Calculations on Cu₂Pd₃Ba (303̄1) in #191 with r²SCAN+rVV10 yield a surface energy of 1.52 J m⁻².
Calculations on Ga₂SiTe (110) in #122 with r²SCAN+rVV10 yield an EA (semi-local DFT) of 3.90 eV and a semilocal ionisation potential IP = E_vac − E_V of 4.96 eV.
Experiment gives NdB6 (Pm-3m) a work function of 3.3 eV. With DFT-r2SCAN, we obtain for neodymium hexaboride (211) in #221 a work function of 4.22 eV.
Calculations on Bi₄Sb₂S₉ in #15 with r²SCAN+rVV10 yield a mean atomic volume of 27.8 A^3/atom.
With the single-layer tool (HSE06, on r²SCAN+D3's structure), we obtain for hexagonal gallium telluride in #194 an isolated monolayer bandgap (HSE06) of 2.24 eV.
Calculations on Sr2Pd3P3 in Immm with DFT-r2SCAN yield a volumetric mass density of 6.37 g/cm3, a signed distance to the hull of all other phases (positive above) of -4 meV atom⁻¹, an atomization energy per atom of 4.26 eV/atom and a DOS at the Fermi level of 0.26 per eV per atom.
Calculations on P4O9 in R-3c with r²SCAN+rVV10 yield a self-trapped hole level depth of 1.85 eV and a self-trapped hole (STH) binding energy of 0.741 eV.
With DFT-r2SCAN, we obtain for Ag₂Eu₃ in #127 a compression modulus of 31 GPa.
Calculations on GaCa in #63 with DFT-r2SCAN yield a compression modulus of 39 GPa.
With DFT-r2SCAN, we obtain for Ir₃FeO₈ in #71 a maximum on-site magnetic moment of 3.75 μ_B, a magnetisation μ_0M of 0.32 T, a magnitude of the spin polarisation of the Fermi-level density of states of 15 % and an E(lowest non-FM order) − E(FM) of 9 meV per magnetic atom.
In the lab, GaMnCo2 (Fm-3m) shows an ordered moment of 3 μB (L21, for Mn) and a saturation moment per atom of 1 μB (L21 full Heusler, single crystal, SQUID magnetometry). With DFT-r2SCAN, we obtain for Heusler GaMnCo₂ in #225 a maximum on-site magnetic moment of 2.95 μ_B, a magnetisation μ_0M of 1.12 T, a magnitude of the spin polarisation of the Fermi-level density of states of 20 % and an E(lowest non-FM order) − E(FM) of 26.3 meV per magnetic atom.
With DFT-r2SCAN, we obtain for the (0001) surface of Hf2TlC in P63/mmc a H adsorption energy (r2SCAN) of -1.606 eV.
Calculations on half-Heusler NiScSb (331) (spin-restricted) with DFT-r2SCAN (remark: may be polar) yield a surface energy of 1.69 J m⁻².
Calculations on PtSr₂ in #166 with optB86b-vdW yield a volumetric mass density of 5.52 g/cm3, a signed distance to the hull of all other phases (positive above) of 70 meV atom⁻¹ and a DOS at the Fermi level of 0.35 per eV per atom.
Calculations on Co₂CaSi₃ (101) in #139 (spin-restricted) with DFT-r2SCAN yield a surface energy of 1.60 J m⁻².
Calculations on AuLa₃Si₃ in #12 with DFT-r2SCAN (remark: the magnetic order is undecided) yield a net magnetization of 0.00 Bohr magnetons per atom.
With DD-r²SCANH with spin-orbit coupling, we obtain for Ta₃TeI₃Br₄ in #156 a bandgap difference (lowest direct − fundamental, DD-r2SCANH) of 0.02 eV.
In the lab, VMnNaO4 (Pnma) shows a volume of 12.49 Å³/atom (293 K, diffraction). Calculations on VMnNaO₄ in #62 with r²SCAN+U yield a mean atomic volume of 12.4 A^3/atom.
With DFT-HSE06, we obtain for In₂SiSe in #122 a calculated E_g (direct) of 1.06 eV and a calculated band gap including spin-orbit coupling of 0.99 eV.
With DFT-r2SCAN, we obtain for Pd8Al in I4/mmm a mean atomic volume of 14.7 A^3/atom.
With GW (G0W0 from r²SCAN), we obtain for Bi4SnTe7 in P-3m1 (start: r²SCAN) a calculated energy band gap of 0.64 eV.
Calculations on Tm₃NdS₆ in #11 with DFT-r2SCAN yield a volumetric mass density of 6.56 g/cm3 and a signed distance to the hull of all other phases (positive above) of 35 meV atom⁻¹.
With DFT-r2SCAN, we obtain for BiPd₅Se₂ in #139 a mean atomic volume of 19.8 A^3/atom.
Calculations on Zr35Ti36FeAl36 in R-3m (no spin) with DFT-r2SCAN yield a mean atomic volume of 18.4 A^3/atom.